Ga$_2$Sn$_2$Se$_5$ in Pna2$_1$, No. 33 / r2SCAN meta-GGA / volume: 27.5 Å³ per atom
La$_2$Ni$_5$B$_4$ in C2/m, No. 12 / r2SCAN meta-GGA / volume: 12.6 Å³ per atom [observed: volume = 13.41 Å³/atom (diffraction)]
AgMgGaTe$_3$ in Cc, No. 9 / r2SCAN meta-GGA / volume: 31.8 Å³ per atom
sulvanite copper niobium selenide / r2SCAN+rVV10 / volume: 22.1 Å³ per atom